| crystal | space group | system | functional | volume per atom [Å³/atom] | lab value |
|---|---|---|---|---|---|
| P1 S1 Se2 Zn1 | P-1 | - | LDA | 20.4 | - |
| Al1 In5 N3 P3 | P3m1 | - | MS-B86bl | 19.8 | - |
| fluorite-type nickel disilicide | - | - | revTPSS | 12.9 | volume = 13.17 Å³/atom (diffraction) |
| Mo1 Ni1 Ru2 | P4/mmm | - | LDA | 12.8 | - |
| tetradymite-type Sb₂SeTe₂ | R-3m | - | MACE-MPA-0+D3(BJ) (machine-learned potential) | 29.8 | volume = 30.32 Å³/atom (302 K, diffraction) |
| Bi1 Ca1 O3 | R3 | - | r2SCAN | 14.8 | - |
| Ca1 Ga2 Mg2 N4 | Cm | - | r2SCAN | 12.5 | - |
| AlZr2Au3 | P4/mmm | - | vdW-DF-cx | 18.0 | - |
| Ta2TiC3 | Immm | - | rev-vdW-DF2 | 10.8 | - |
| TiCoGe | P63/mmc | - | PET-OMat-S (machine-learned potential) | 13.5 | - |
| NaLiSrSiO4 | I-4 | -1% biaxial strain in the (001) plane | vdW-DF2 | 12.6 | - |
| Ag2 Pt3 | P-3m1 | - | WC | 15.7 | - |
| Au3 Bi1 Sb2 Sn6 | C2/m | under uniaxial strain of -0.75% in the [001] direction | r2SCAN | 26.0 | - |
| Mg1 O3 Zn2 | I4/mmm | -0.8% equibiaxial strain in (001) | r2SCAN | 9.5 | - |
| La1 Mg1 Sn2 | P4/mmm | - | PBEsol | 26.0 | - |
| CaO3 | Aea2 | - | BEEF-vdW | 12.9 | - |
| WN₂ (tungsten dinitride) | P-6m2 | +1.2% equibiaxial strain in (10-10) | PET-OMAD-S (machine-learned potential) | 9.6 | unstrained WN2 (R-3m): volume = 13.18 Å³/atom (diffraction) |
| In4AlP5 | R3m | - | PBEsol | 24.3 | - |
| Au1 Cu1 Hg1 Se4 Si1 | I-4 | - | LDA | 22.8 | - |
| Bi1 Hf2 Na1 O6 | Imm2 | under uniaxial strain of +1% in the [001] direction | HISS+SOC | 13.2 | - |
| Mg2HfO4 | C2/m | - | r2SCAN+D3(BJ) | 12.6 | - |
| Sc3NiCu2 | Cmmm | - | CHGNet 0.3.0 (machine-learned potential) | 16.9 | - |
| Na2CdSiSe2Te2 | C2 | - | PBEsol | 27.3 | - |
| SrHgF4 | P4/mmm | 1 + 1 superlattice | SevenNet-l3i5 (machine-learned potential) | 15.9 | - |